Calculated properties

Measurements on CuI (P63mc) find a volume of 28.51 Å³/atom (diffraction). Within PBE+D3(BJ), wurtzite cuprous iodide is found to have an average volume per atom of 26.6 Å3/atom.
Within PBE+D3(BJ), AlBN2 (P-6m2) is found to have an average volume per atom of 13.1 Å3/atom.
Within DFT (PBEsol), Mg2LaTaN4 (I-4m2) is found to have an average volume per atom of 12.7 Å3/atom.
Within PET-OMat-S (machine-learned potential), Mg3Cd3S5Se (P3m1) is found to have an average volume per atom of 25.2 Å3/atom.
As measured, HfO2 (P21/c) at ambient pressure has a volume of 11.53 Å³/atom (diffraction). o-hafnium dioxide (Pca21) (under an applied pressure of 9 GPa) was studied in PET-OMat-S (machine-learned potential), where its average volume per atom equals 10.8 Å3/atom.
Mo3ReS8 (Imm2) ((010) biaxial strain, ε = -2%) was studied in rev-vdW-DF2, where its average volume per atom equals 17.2 Å3/atom.
Within PET-MAD-S 1.6 (machine-learned potential), La2CdS4 (Fd-3m) (under an applied pressure of 1.5 GPa) is found to have an average volume per atom of 28.1 Å3/atom.
Within r2SCAN meta-GGA, RuSi2 (Fm-3m) is found to have an average volume per atom of 15.0 Å3/atom.
In the lab, unstrained MgS (Fm-3m) shows a volume of 17.61 Å³/atom (diffraction). MgS (P63mc) (+1% biaxial strain in the (0001) plane) was studied in DFT (PBEsol), where its average volume per atom equals 22.8 Å3/atom.
Within MACE-MPA-0 (machine-learned potential), TaNb4VN6 (P4/mmm) (at 10 GPa) is found to have an average volume per atom of 10.4 Å3/atom.
Within r2SCAN meta-GGA, Hf2N2Se (P-3m1) is found to have an average volume per atom of 14.9 Å3/atom.
MgZr2O5 (Cmcm) (under an applied pressure of 5 GPa) was studied in MACE-MPA-0 (machine-learned potential), where its average volume per atom equals 13.5 Å3/atom.